[DFT-r2SCAN] barium zincate (BaZnO2) [P3_121]: lattice parameter along the a axis = 5.880 angstrom, cell length c = 6.729 angstrom, mass per unit volume = 5.803 g/cm³, mean nearest-neighbour (NN) spacing = 2.105 angstrom, shortest center-to-vertex distance in the Zn coordination polyhedron = 1.920 angstrom, distance from Zn to its farthest first-shell neighbor = 2.024 angstrom; vs expt.: a = 5.927, c = 6.707 Å (diffraction)
[DFT-PBEsol] ErSF [P4/nmm] (remark: not the ground state): lattice parameter along the a axis = 3.723 angstrom, cell length c = 6.750 angstrom, mass per unit volume = 7.750 g/cm³, mean nearest-neighbour (NN) spacing = 2.531 angstrom; vs expt.: a = 3.746, c = 6.813 Å (single crystal, 293 K, single-crystal X-ray diffraction), density = 7.63 g/cm³ (tetragonal PbFCl type, X-ray density)
[rev-vdW-DF2] 3R-tungsten diselenide: lattice parameter along the a axis = 3.301 angstrom, cell length c = 19.65 angstrom, mass per unit volume = 9.181 g/cm³, mean nearest-neighbour (NN) spacing = 2.538 angstrom, shortest center-to-vertex distance in the Se coordination polyhedron = 2.538 angstrom, distance from Se to its farthest first-shell neighbor = 2.539 angstrom; vs expt.: WSe2 (hexagonal, P63/mmc): density = 9 g/cm³
[DFT-r2SCAN] Cd3SSe2 [Cc]: lattice parameter along the a axis = 7.405 angstrom, b = 12.83 angstrom, cell length c = 7.402 angstrom, mass per unit volume = 5.281 g/cm³, mean nearest-neighbour (NN) spacing = 2.584 angstrom, cell angle beta (conventional cell) = 109.4 °
[DFT-r2SCAN] cinnabar-phase cadmium telluride, [1-100] axis strained uniaxially by +1%: lattice parameter along the a axis = 4.593 angstrom, cell length c = 10.43 angstrom, mass per unit volume = 6.314 g/cm³, mean nearest-neighbour (NN) spacing = 2.872 angstrom, shortest center-to-vertex distance in the Cd coordination polyhedron = 2.869 angstrom, distance from Cd to its farthest first-shell neighbor = 2.878 angstrom; vs expt.: unstrained CdTe (cubic, F-43m): density = 5.85 g/cm³
[DFT-PBEsol] barium aluminate (BaAl2O4) [C2], [001] axis strained uniaxially by -1.2%: lattice parameter along the a axis = 9.043 angstrom, b = 5.213 angstrom, cell length c = 8.765 angstrom, mass per unit volume = 4.105 g/cm³, mean nearest-neighbour (NN) spacing = 1.884 angstrom, average transverse strain = 0.556 %; vs expt.: unstrained BaAl2O4 (P63): density = 3.99 g/cm³
[DFT-r2SCAN] SrAl2C2 [P-3m1], +2.4% biaxial strain in the (0001) plane: lattice parameter along the a axis = 3.603 angstrom, cell length c = 6.532 angstrom, mass per unit volume = 3.744 g/cm³, mean nearest-neighbour (NN) spacing = 2.264 angstrom, shortest center-to-vertex distance in the Al coordination polyhedron = 2.114 angstrom, distance from Al to its farthest first-shell neighbor = 2.134 angstrom
[DFT-r2SCAN] intermetallic BaPt2Cd2 [I4/mmm], pressurized to 3 GPa: lattice parameter along the a axis = 4.365 angstrom, cell length c = 12.05 angstrom, mass per unit volume = 10.89 g/cm³, mean nearest-neighbour (NN) spacing = 2.818 angstrom, mean bond length between the Cd site and its 4 nearest neighbours = 2.775 angstrom
[DFT-r2SCAN] BaLaTi2O5 [P4/mmm]: lattice parameter along the a axis = 3.981 angstrom, cell length c = 7.668 angstrom, mass per unit volume = 6.175 g/cm³, mean nearest-neighbour (NN) spacing = 2.157 angstrom
[DFT-r2SCAN] SrMgPt2Si2 (strontium magnesium platinum silicide) [P-3m1]: lattice parameter along the a axis = 4.237 angstrom, cell length c = 7.416 angstrom, mass per unit volume = 8.042 g/cm³, mean nearest-neighbour (NN) spacing = 2.657 angstrom
[DFT-r2SCAN] stannite copper manganese tin sulfide [I-42m], ε_biax = +1% in the (110) plane: lattice parameter along the a axis = 5.490 angstrom, cell length c = 10.91 angstrom, mass per unit volume = 4.332 g/cm³, mean nearest-neighbour (NN) spacing = 2.343 angstrom, shortest center-to-vertex distance in the Cu coordination polyhedron = 2.312 angstrom, distance from Cu to its farthest first-shell neighbor = 2.316 angstrom; vs expt.: unstrained Cu2MnSnS4 (tetragonal, I-42m): a = 5.506 Å, density = 4.38 g/cm³
[DFT-r2SCAN] hexagonal Mn3Ge, ε_biax = +1.2% in the (11-20) plane: lattice parameter along the a axis = 5.496 angstrom, cell length c = 4.436 angstrom, mass per unit volume = 6.848 g/cm³, mean nearest-neighbour (NN) spacing = 2.702 angstrom, shortest center-to-vertex distance in the Ge coordination polyhedron = 2.709 angstrom, distance from Ge to its farthest first-shell neighbor = 2.754 angstrom; vs expt.: unstrained Mn3Ge (hexagonal DO19, P63/mmc): a = 5.36, c = 4.32 Å
[DFT-r2SCAN] intermetallic Ti6Nb2VZn3 [Cmmm], ε_biax = -1.2% in the (001) plane: lattice parameter along the a axis = 4.489 angstrom, b = 13.50 angstrom, cell length c = 6.311 angstrom, mass per unit volume = 6.253 g/cm³, mean nearest-neighbour (NN) spacing = 2.713 angstrom, shortest center-to-vertex distance in the V coordination polyhedron = 2.694 angstrom
[rVV10] AsS5F [P1]: lattice parameter along the a axis = 4.489 angstrom, b = 4.538 angstrom, cell length c = 8.369 angstrom, mass per unit volume = 2.598 g/cm³, mean nearest-neighbour (NN) spacing = 2.017 angstrom, nearest-neighbor distance averaged over S atoms = 2.090 angstrom
[DFT-r2SCAN] CsSrBiBr6 [P312]: lattice parameter along the a axis = 7.726 angstrom, cell length c = 7.874 angstrom, mass per unit volume = 3.708 g/cm³, mean nearest-neighbour (NN) spacing = 2.986 angstrom
[DFT-r2SCAN] ordered Mg0.5Zn0.5Se [P-4m2]: lattice parameter along the a axis = 4.094 angstrom, cell length c = 5.828 angstrom, mass per unit volume = 4.209 g/cm³, mean nearest-neighbour (NN) spacing = 2.493 angstrom, shortest center-to-vertex distance in the Mg coordination polyhedron = 2.554 angstrom, distance from Mg to its farthest first-shell neighbor = 2.554 angstrom
[DFT-r2SCAN] intermetallic Ti2NbNi [Cmmm]: lattice parameter along the a axis = 4.367 angstrom, b = 4.368 angstrom, cell length c = 6.437 angstrom, mass per unit volume = 6.689 g/cm³, mean nearest-neighbour (NN) spacing = 2.675 angstrom, average distance between Nb and its 14 nearest neighbours = 2.939 angstrom
[DFT-r2SCAN] BeHgS2 (beryllium mercury sulfide) [Pmc2_1]: lattice parameter along the a axis = 3.684 angstrom, b = 6.710 angstrom, cell length c = 6.276 angstrom, mass per unit volume = 5.859 g/cm³, mean nearest-neighbour (NN) spacing = 2.224 angstrom, average distance between S and its 2 nearest neighbours = 2.140 angstrom
[DFT-r2SCAN] NbIr3 [Pm-3m]: lattice parameter along the a axis = 3.904 angstrom, mass per unit volume = 18.69 g/cm³, mean nearest-neighbour (NN) spacing = 2.760 angstrom; vs expt.: a = 3.893 Å (diffraction), density = 18.8 g/cm³ (L12)
[r2SCAN+D3(BJ)] 2H-NbSe2 [P63/mmc], +3% biaxial strain in the (0001) plane: lattice parameter along the a axis = 3.562 angstrom, cell length c = 12.71 angstrom, mass per unit volume = 5.965 g/cm³, mean nearest-neighbour (NN) spacing = 2.623 angstrom, shortest center-to-vertex distance in the Se coordination polyhedron = 2.623 angstrom, distance from Se to its farthest first-shell neighbor = 2.623 angstrom; vs expt.: unstrained NbSe2 (P63/mmc): a = 3.45, c = 12.54 Å (X-ray diffraction); unstrained NbSe2 (hexagonal, P63/mmc): density = 6.3 g/cm³ (298 K)
[DFT-r2SCAN] chalcopyrite CuBSe2 [I-42d]: lattice parameter along the a axis = 5.287 angstrom, cell length c = 9.673 angstrom, mass per unit volume = 5.708 g/cm³, mean nearest-neighbour (NN) spacing = 2.162 angstrom, shortest center-to-vertex distance in the Cu coordination polyhedron = 2.380 angstrom, distance from Cu to its farthest first-shell neighbor = 2.380 angstrom
[r2SCAN+rVV10] ordered W0.75Mo0.25Se0.5Te1.5 [P3m1], [1-100] axis strained uniaxially by +1.2%: lattice parameter along the a axis = 3.503 angstrom, cell length c = 27.86 angstrom, mass per unit volume = 8.872 g/cm³, mean nearest-neighbour (NN) spacing = 2.676 angstrom, shortest center-to-vertex distance in the W coordination polyhedron = 2.571 angstrom, distance from W to its farthest first-shell neighbor = 2.720 angstrom
[DFT-HSE06] Sr2SnO4 [Cmce]: lattice parameter along the a axis = 5.715 angstrom, b = 12.47 angstrom, cell length c = 5.816 angstrom, mass per unit volume = 5.734 g/cm³, mean nearest-neighbour (NN) spacing = 2.152 angstrom, shortest center-to-vertex distance in the O coordination polyhedron = 2.049 angstrom
[DFT-r2SCAN] MgCd2SSe2 [Immm]: lattice parameter along the a axis = 3.922 angstrom, b = 5.537 angstrom, cell length c = 11.80 angstrom, mass per unit volume = 5.692 g/cm³, mean nearest-neighbour (NN) spacing = 2.728 angstrom, average distance between S and its 6 nearest neighbours = 2.737 angstrom